Simulation summary

- TaMoW₂ in #10: DFT (PBEsol) (remark: without LO-TO splitting) highest-frequency Γ mode without LO–TO splitting 241 cm^-1
- Mg₂SSe in #123, +1.5% uniaxial strain along [110]: DFT (r2SCAN) (remark: without LO-TO splitting) highest-frequency Γ mode without LO–TO splitting 266 cm^-1
- K2ClF in P4/mmm: DFT (PBE) (remark: without LO-TO splitting) highest-frequency Γ mode without LO–TO splitting 205 cm^-1
- Al₄P₂AsSb in #8: GFN1-xTB (tight binding) (remark: without LO-TO splitting) highest-frequency Γ mode without LO–TO splitting 415 cm^-1
- CdZn₃O₄ in #156, on the lattice of MgZn3O4: MACE-MPA-0 (machine-learned potential) (remark: without LO-TO splitting) highest-frequency Γ mode without LO–TO splitting 610 cm^-1
- orthorhombic tridymite (silica) in #20: DFT (PBEsol) (remark: without LO-TO splitting) highest-frequency Γ mode without LO–TO splitting 1239 cm^-1 [experimental value: SiO2 (P42/mnm): highest zone-centre phonon 966.2 cm⁻¹ (Raman)]
- Cu₆P₃As in #166: PET-OMat-S (machine-learned potential) (remark: without LO-TO splitting) highest-frequency Γ mode without LO–TO splitting 342 cm^-1
- Li₂AuSn in #216: DFT (r2SCAN) (remark: without LO-TO splitting) highest-frequency Γ mode without LO–TO splitting 340 cm^-1
- BN in P-6m2, +2% biaxial strain in the (0001) plane: r2SCAN+rVV10 (remark: without LO-TO splitting) highest-frequency Γ mode without LO–TO splitting 1259 cm^-1 [experimental value: unstrained BN (hexagonal, AA' stacking, P63/mmc): highest zone-centre phonon 1366 cm⁻¹ (Raman spectroscopy)]
- CdI2-type platinum diselenide, -3% biaxial strain in the (0001) plane: PBE+D3(BJ) (remark: without LO-TO splitting) highest-frequency Γ mode without LO–TO splitting 223 cm^-1
- S (sulfur) in #152: DFT (PBE) (remark: without LO-TO splitting) highest-frequency Γ mode without LO–TO splitting 487 cm^-1 [experimental value: S (orthorhombic (rhombic), Fddd): highest zone-centre phonon 473 cm⁻¹ (polycrystal, 300 K, Raman-active Ag internal mode, Raman scattering)]
- V₄TiCN₄ in #156: SevenNet-l3i5 (machine-learned potential) (remark: without LO-TO splitting) highest-frequency Γ mode without LO–TO splitting 831 cm^-1
- Ni₄Cu₅Sn₃ in #156: SevenNet-0 (machine-learned potential) (remark: without LO-TO splitting) highest-frequency Γ mode without LO–TO splitting 195 cm^-1
- KAg₂Cl₃ in #71: SevenNet-l3i5 (machine-learned potential) (remark: without LO-TO splitting) highest-frequency Γ mode without LO–TO splitting 181 cm^-1
- Ba2ZrTiO6 in Fm-3m, +1% biaxial strain in the (001) plane: DFT (PBEsol) (remark: without LO-TO splitting) highest-frequency Γ mode without LO–TO splitting 766 cm^-1
- TaNb₃As₂P₂ in #8: PET-OMat-S (machine-learned potential) (remark: without LO-TO splitting) highest-frequency Γ mode without LO–TO splitting 364 cm^-1
- cubic perovskite lithium barium fluoride: optB88-vdW (remark: without LO-TO splitting) highest-frequency Γ mode without LO–TO splitting 370 cm^-1
- ZrO₂ (zirconia) in #225, on the lattice of CeO2: SCAN (remark: doubtful; without LO-TO splitting) highest-frequency Γ mode without LO–TO splitting 403 cm^-1 [experimental value: unstrained ZrO2 (monoclinic, P21/c): highest zone-centre phonon 757 cm⁻¹ (highest Raman-active mode, Raman spectroscopy)]
- WMoS₄ in #187, +2% biaxial strain in the (0001) plane, other dimensions held: GFN1-xTB (tight binding) (remark: doubtful: it relaxed to a cell whose proportions differ from the given one's by over 8%; without LO-TO splitting) highest-frequency Γ mode without LO–TO splitting 430 cm^-1
- InGaS2 in P63mc, on the lattice of InGaSe2: r2SCAN+rVV10 (remark: without LO-TO splitting) highest-frequency Γ mode without LO–TO splitting 297 cm^-1
- IrZrP₂ in #129: DFT (r2SCAN) (remark: without LO-TO splitting) highest-frequency Γ mode without LO–TO splitting 377 cm^-1
- PbCdSSe in #160: DFT (PBE) (remark: without LO-TO splitting) highest-frequency Γ mode without LO–TO splitting 194 cm^-1
- LiPbN in #131: DFT (PBE) (remark: without LO-TO splitting) highest-frequency Γ mode without LO–TO splitting 716 cm^-1
- Pb₂HfSnO₆ in #25: SevenNet-l3i5 (machine-learned potential) (remark: without LO-TO splitting) highest-frequency Γ mode without LO–TO splitting 689 cm^-1